Calculated properties

crystal  space group  system  measured  method  remark  result
antifluorite lithium sulphide  Fm-3m  -  -  PBEsol+SOC  -  directionally averaged hole effective mass (harmonic mean) 0.698 m_0
NaCl-type lithium iodide  -  +1.5% (001) biaxial strain  unstrained LiI (Fm-3m): volume 27.00 Å³/atom (diffraction)  GGA-PBEsol  -  volume 26 A^3/atom
antifluorite K2Se  Fm-3m  -  density 2.29 g/cm³, a = 7.68 Å (fluorite, X-ray diffraction)  GGA-PBEsol  -  volumetric mass density 2.361 g cm⁻³; average nearest-neighbor distance ⟨dNN⟩ 3.299 Å; cell parameter a 7.619 Å; ⟨d⟩ from the Se site to its 8 NNs 3.299 Å
Pt2Ga3  P-3m1  -  volume 15.95 Å³/atom (diffraction)  r²SCAN  -  volume 16 A^3/atom
InGaN2  R3m  +2.4% uniaxial strain along [0001]  -  DFT-LDA  -  strain-induced change in total energy 6.773 meV/atom; stress along the uniaxial loading direction (positive for tension) 6.861 GPa
boron nitride  Fmm2  -  BN (hexagonal (layered), P63/mmc): smallest direct gap 6.42 eV (film, 300 K, photocurrent excitation spectroscopy)  DFT-LDA  -  calculated minimum direct energy gap 4.416 eV
alpha-quartz silicon dioxide  P3121  at p = 2 GPa  SiO2 (quartz, P3121) at ambient pressure: thermal conductivity 7.44 W/(m K) (single crystal, in the basal plane, 255.4 K); SiO2 (α-quartz, P3121) at ambient pressure: thermal conductivity 7.7 W/(m K) (295 K), thermal conductivity 10.7 W/(m K) (single crystal, along c, 323 K)  PET-OMAD-S (machine-learned potential)  -  κl,avg (300 K) 8.280 W/m-K; κph(300 K) perpendicular to the c axis 5.745 W/m-K; phonon thermal conductivity along the c-axis at 300 K 13.35 W/m-K; Tr(κL)/3 at 300 K with zero isotopic mass variance 8.300 W/m-K
ordered Sc0.5In0.5N  P-4m2  -  -  GGA-PBEsol  -  Debye temperature derived from elastic moduli 394.6 K
bcc tantalum metal  -  -  a = 3.306 Å (bcc, 293 K), density 16.6 g/cm³ (cubic)  GGA-PBEsol  -  cell parameter a 3.280 Å; volumetric mass density 17.03 g cm⁻³; average nearest-neighbor distance ⟨dNN⟩ 2.841 Å; shortest center-to-vertex distance in the Ta coordination polyhedron 2.841 Å; longest center-to-vertex distance in the Ta coordination polyhedron 2.841 Å
zinc-blende gallium(III) phosphide  F-43m  -  C44 70.47 GPa (single crystal, 300 K), Poisson's ratio 0.244 (isotropic average of measured elastic constants), Knoop hardness 945 kgf/mm² (zincblende), longitudinal speed of sound 6.3 km/s, transverse speed of sound 3.75 km/s, Debye temperature 456 K (zincblende)  GGA-PBEsol  -  elastic stiffness constant C44 66.67 GPa; Voigt-Reuss-Hill Poisson ratio ν_VRH 0.242; HV (empirical estimate) 7.957 GPa; longitudinal wave velocity of the polycrystalline aggregate 6.104 km s⁻¹; transverse acoustic velocity vT in polycrystalline form 3.561 km s⁻¹; Debye temperature derived from elastic moduli 432.4 K
TaWTi2  F-43m  -  -  PW91  doubtful  net spin moment 0.3 μB per atom
WSiAs  P4/nmm  -  -  PET-MAD-S 1.6 (machine-learned potential)  -  volume 15 A^3/atom
Cu2MoRu  P4/mmm  -  -  r²SCAN  -  elastic stiffness constant C13 179.8 GPa; elastic stiffness constant C33 268.7 GPa; elastic stiffness constant C44 127.7 GPa; direction-averaged Drude plasma frequency 5.998 eV; ωp (basal plane) 7.119 eV; c-axis Drude plasma frequency 2.564 eV
xenotime yttrium orthophosphate  I41/amd  -  -  GGA-PBEsol  -  arithmetic mean of the Voigt and Reuss shear moduli 63.31 GPa; modulus of elasticity (Hill average) 166.0 GPa; elastic stiffness constant C11 269.2 GPa; elastic stiffness constant C12 31.88 GPa; elastic stiffness constant C13 98.21 GPa
LiPt5  P6/mmm  -  -  PET-OMAD-S (machine-learned potential)  -  formation energy -0.1 eV per atom
TaVW2  P4/mmm  with the lattice vectors of TaNbW2  -  GGA-PBE  -  near-Fermi-level density of states (DOS, window half-width ≈ 0.2 eV) 0.906 states/eV per atom; mean Fermi speed 5.058 10⁵ m/s